DFT results

DFT-r2SCAN gives a neutral Ba monovacancy (v_Ba) (12-fold site) in V2Ba2O5 (#123) (36-atom host supercell) a N(E) within ~0.4 eV of E_F of 0.457 states/eV per atom, a spin polarization near the Fermi level of 85.23 % and a total spin moment m_s of the cell of 12.88 Bohr magnetons.

DFT-PBEsol gives Mo on the Ti site (Mo_Ti) in Al2Ti6O (#225) (1 out of 24) (remark: doubtful) a substitution energy E_sub of 0.66 eV.

HSEsol+SOC predicts that Cu2HgSiS4 (I-42m) has a calculated E_g of 1.56 eV.

DFT-r2SCAN gives Na on the Al site (Na_Al) in D0a AlCu3 (with 25% sodium) a N(E) within ~0.4 eV of E_F of 0.287 states/eV per atom.

DFT (LDA) predicts that a (010)-oriented AlGa2P2Sb surface (#8) (8.0 Å thick layer) (remark: doubtful: it includes the strain energy of another functional's geometry) has a surface energy σ of 0.85 J m-2.

v2-sregTM gives Co3Y2Ge (#194) a N(E) within ~0.4 eV of E_F of 1.163 states/eV per atom.

r2SCAN+D3(BJ) gives VO3 (C2/m) a maximum local spin moment of 0.653 Bohr magnetons.

DFT-r2SCAN gives Cs2PdH6 (Fm-3m) an isotropic shear modulus μ (Hill approximation) of 5.37 GPa, a polycrystalline Young's modulus (Hill) of 14.18 GPa, an elastic constant C11 of 20.16 GPa, an elastic constant C12 of 9.74 GPa, an elastic constant C44 of 5.47 GPa and a Poisson's ratio from the Hill-averaged bulk and shear moduli of 0.321.

DFT-HSE06 gives Sn on the In site (Sn_In) (11-fold site) in In2Pd (#12) (1 out of 24) a substitution energy E_sub of 0.04 eV.

DSH predicts that Mn2SCl2 (#12) has a calculated largest energy gap near the Fermi level of 5.176 eV, a calculated HOMO-LUMO gap of 5.176 eV and a maximum local spin moment of 4.648 Bohr magnetons.

DFT-r2SCAN predicts that AgTlK2H4 (#44) has a photon energy at which the absorption coefficient reaches 10 μm⁻¹ of 2.429 eV, a spectral reflectance at 589 nm of 26.97 %, a n at 589 nm of 3.161, a 589 nm extinction coefficient of 0.004, a n at 193 nm of 1.296 and a 193 nm extinction coefficient of 1.037.

DFT (LDA) predicts that a (110)-oriented Cr5V3 surface (#123) (10.1 Å thick layer) has a N(E) within ~0.2 eV of E_F of 0.932 states/eV per atom.

vdW-DF3-opt1 predicts that Cu substituting for Nb in NbTe4 (C2/c) (1 in 6) has a substitution energy E_sub of 2.68 eV.

DFT (LDA) gives a (100)-oriented Ruddlesden-Popper TiSr2O4 surface (#139) (9.7 Å thick layer) an E_vac − E_VBM of 4.30 eV.

DFT (LDA) gives CsMgTlF4 (I4mm) a CBM effective mass of 0.62 m0.

DFT (LDA) predicts that the (110) surface of TiPdCuIn (F-43m) (4.4 Å film) has an electron work function of 4.41 eV.

PET-OMat-S (machine-learned potential) predicts that P on the C site (P_C) in BaNCOI (#62) (1 out of 8) has a substitution energy E_sub of 1.30 eV.

DFT (LDA) predicts that Mg3Ba (#194) has a N(E) within ~0.2 eV of E_F of 1.037 states/eV per atom.

HISS gives the (100) surface of Y2Ni2Cu3 (C2/m) (4.4 Å film) a calculated E_g of 0.00 eV.

DFT-r2SCAN gives a neutral Zr-on-Zn antisite in Zr4ZnO2 (P21/m) (28-atom cell) an average outward displacement of the defect's nearest neighbors of 0.038 Å and a maximum atomic displacement in the host lattice of 0.191 Å.

DFT (LDA) predicts that a (010)-oriented GaCd2CuS4 surface (#8) (9.7 Å thick layer) has an E_vac − E_VBM of 5.21 eV.

AM05 predicts that CsBC2F8 (P21/m) has a calculated E_g (direct) of 6.765 eV.

DFT-HSE06 predicts that a neutral Ba vacancy in Ba2CdTeO6 (Fm-3m) (30-atom cell) has a calculated largest energy gap near the Fermi level of 2.177 eV, a calculated HOMO-LUMO gap of 0.000 eV, a total spin moment m_s of the cell of 2 Bohr magnetons and a maximum local spin moment of 0.226 Bohr magnetons. When undoped Ba2CdTeO6 (I4/m) is measured, the band gap is 3.3 eV (powder, diffuse reflectance).

DFT-r2SCAN predicts that I on the Se site (I_Se) in SnHgCu2S3Se (#8) (1 out of 4) has a substitution energy E_sub of 0.96 eV.